Simulation summary

BaAlGaTe4 [P-42m] was studied in DFT-HSE06, where its volume equals 36 Å³ per atom.
Within SevenNet-0 (machine-learned potential), rhombohedral CaZrN2 [R-3m] is found to have a volume of 14 Å³ per atom.
Within PET-OMAD-S (machine-learned potential), tetragonal Rb3TaO8 [I-42m] is found to have a volume of 17 Å³ per atom. When Rb3TaO8 (I-42m) is measured, the volume is 16.76 Å³/atom (diffraction).
Within DFT-r2SCAN, monoclinic Hg2V2O7 [C2/m] is found to have a volume of 15 Å³ per atom. In experiments on Hg2V2O7 (Pnma), the volume is 12.73 Å³/atom (diffraction).
Li2CuPS4 [I-4] was studied in DFT-PBEsol, where its volume equals 18 Å³ per atom.
Pb2Hg4Se3S3 [P1] (+1% biaxial strain in the (001) plane) was studied in PET-OMAD-S (machine-learned potential), where its volume equals 29 Å³ per atom.
Within rVV10, monoclinic TaNbO2Br4I2 [Cm] is found to have a volume of 28 Å³ per atom.
tetragonal AlLa2Y [P4/mmm] was studied in PET-OMAD-S (machine-learned potential) (remark: doubtful: it relaxed to a cell whose proportions differ from the given one's by over 8%), where its volume equals 29 Å³ per atom.